VMn3 (space group Pm-3m) by RPA@PBEsol (remark: doubtful: it includes the strain energy of another functional's geometry) → E_f 0.09 eV/atom
Sc2Ir4SnGe (space group P4/nmm) by LDA (remark: doubtful: it includes the strain energy of another functional's geometry) → E_f -0.73 eV/atom
Ca2Nb2O7 (space group P21) by LDA (remark: doubtful: it includes the strain energy of another functional's geometry) → E_f -3.30 eV/atom [experiment: formation enthalpy = -3346 kJ/mol (298.15 K)]
Mg2Ge2PSb3 (space group C2) by PET-MAD-S 1.6 (machine-learned potential) → E_f -0.17 eV/atom
InBi (space group P-6m2) by MACE-MPA-0 (machine-learned potential) → E_f 0.05 eV/atom
Sr4In4AsP3 (space group Pm) by PET-OMAD-S (machine-learned potential) → E_f -0.76 eV/atom
MgTl2HfTe4 (space group P42/mcm) by LDA (remark: doubtful: it includes the strain energy of another functional's geometry) → E_f -0.39 eV/atom
LaNiNb2O7I (space group P4/mmm) by r2SCAN → E_f -2.70 eV/atom